| compound | space group | case | theory | remark | result | measured |
|---|---|---|---|---|---|---|
| MnNi10 | C2/m | +2.4% uniaxial strain along [010] | SevenNet-0 (machine-learned potential) | - | cell volume per atom 11 Å³ per atom | - |
| ZrCu2Pb | P63/mmc | - | r2SCAN | - | density of states within about 0.2 eV of the Fermi energy 0.229 states/eV per atom | - |
| BeZnPb2As4 | I-42m | keeping the BeZnSn2As4 lattice | PBEsol | - | power reflection coefficient at 589 nm 44.35 %; refractive index n (λ = 589 nm) 3.695; extinction coefficient at 589 nm 2.125; refractive index n (λ = 193 nm) 1.020; extinction coefficient at 193 nm 2.282 | - |
| Pb2STe | R3m | ε_biax = +1% in the (0001) plane, all other strains zero | r2SCAN | - | energy difference ΔE with respect to the unstrained lattice 1.989 meV atom⁻¹; avg. in-plane stress (+ = tension) 1.065 GPa | - |
| Rb2Li4UO6 | P-3m1 | - | HSE06 | - | calculated E_g^dir 4.262 eV; directional harmonic mean hole mass ⟨1/m_h*⟩⁻¹ 1.814 mₑ | - |
| MgY2Cu2 | P4/mbm | - | r2SCAN | - | calculated band gap 0.0 eV | - |
| C4Cl2F6Te | C2/c | - | SG4 | doubtful: it includes the strain energy of another functional's geometry | formation energy from the elements -0.8 eV atom⁻¹ | - |
| cinnabar (HgS) | P3221 | under an applied pressure of 2 GPa | rev-vdW-DF2 | - | cell volume per atom 23 Å³ per atom | HgS (P3221) at ambient pressure: volume = 23.55 Å³/atom (diffraction) |
| SrAuAs | P-6m2 | - | HSE06 | - | formation energy from the elements -1.0 eV atom⁻¹ | - |
| Mn4Cu3Al | Immm | - | PBEsol | - | density of states within about 0.2 eV of the Fermi energy 0.832 states/eV per atom | - |
| CaSe | R-3m | - | HSE06+D3 | doubtful | directional harmonic mean hole mass ⟨1/m_h*⟩⁻¹ 1.256 mₑ | - |
| Ru3PtPdNi7 | Fmmm | - | PBEsol | - | density of states within about 0.4 eV of the Fermi energy 1.723 states/eV per atom | - |
| Cs2PoI6 | Fm-3m | +4.5% (110) biaxial strain | r2SCAN | - | energy difference ΔE with respect to the unstrained lattice 10.53 meV atom⁻¹; avg. in-plane stress (+ = tension) 0.695 GPa | - |
| Fe2VCSn | P4/mmm | - | PET-OMat-S (machine-learned potential) | not the ground state | incompressibility 123 GPa | - |
| V2Sn3S6Se4 | P3m1 | - | LDA | - | magnetic moment per atom 0.1 μB/atom | - |
| Lu2SSe2 | Immm | - | PBEsol | - | cell volume per atom 25 Å³ per atom | - |